Calculated properties

- O6SeW [Pmm2]: r2SCAN density of states within about 0.2 eV of the Fermi level 0.314 states/eV per atom
- ZrI4 [P2/c], +2.4% uniaxial strain along [100]: PBE+D3(BJ) energy relative to the unstrained cell 0.889 meV/atom, uniaxial stress, positive in tension 0.322 GPa
- tetragonal SrHfO3 [I4/mcm]: SevenNet-l3i5 (machine-learned potential) formation energy -3.39 eV/atom; vs experimental value: SrHfO3 (Pnma): formation enthalpy = -1784 kJ/mol (298 K, Kubaschewski's thermochemical tables)
- aluminum orthotantalate [R-3m]: PBE formation energy -2.48 eV/atom
- Hg2S3Zn [P3m1]: HSE06 computed band gap 0.95 eV
- spinel CdS4Y2 [Fd-3m], under biaxial strain of -1.5% in the (001) plane: PBEsol hole mass (harmonic mean over directions) 0.498 m_e, energy relative to the unstrained cell 2.556 meV/atom, mean in-plane stress, positive in tension -1.122 GPa
- Fe10Re2Tb [Immm]: PBE (remark: 4f levels left out) computed gap between filled and empty bands at the mesh's k-points, which can be wider than the band gap (0 if under 0.1 eV) 0.00 eV
- MnSe2Zn [C2/m], under biaxial strain of +2% in the (001) plane: PBEsol longest distance from Zn to its first shell of neighbours 2.672 Å, strain normal to the (001) plane -1.972 %
- hexagonal zinc telluride [P6_3mc], under biaxial strain of -0.5% in the (0001) plane: PBE volume 29.3 Å³/atom; vs experimental value: unstrained ZnTe (P63mc): volume = 27.59 Å³/atom (diffraction)
- α-ditantalum carbide [P-3m1], under 10 GPa: PBE lattice constant a 3.086 Å, lattice constant c 4.905 Å, density 15.35 g/cm³, mean distance to the nearest neighbour 2.176 Å, shortest distance from Ta to its first shell of neighbours 2.176 Å, longest distance from Ta to its first shell of neighbours 2.176 Å; vs experimental value: Ta2C (P-3m1) at ambient pressure: density = 14.9 g/cm³ (X-ray density); Ta2C (anti-CdI2 type, P-3m1) at ambient pressure: a = 3.104, c = 4.939 Å (neutron powder diffraction)
- Sr2ZrTiO6 [Amm2], started as Cm: MACE-MPA-0 (machine-learned potential) volume 13.8 Å³/atom
- ordered HfSi0.75Ge0.25 [P2/m]: PBE formation energy -0.46 eV/atom
- W3MoS7Se [P3m1], +2% biaxial strain in the (0001) plane, other dimensions held: HSE06@PBE computed band gap 0.73 eV
- Cd4S2SeTe [Amm2]: TPSS (remark: doubtful: it includes the strain energy of another functional's geometry) formation energy -0.53 eV/atom
- AuCu [P4/mmm], fixed CuIn cell: PBEsol density of states within about 0.2 eV of the Fermi level 0.352 states/eV per atom
- NbO6RuSr2 [C2/m], under biaxial strain of +1.6% in the (001) plane: PBEsol longest distance from Sr to its first shell of neighbours 2.978 Å, strain normal to the (001) plane -1.634 %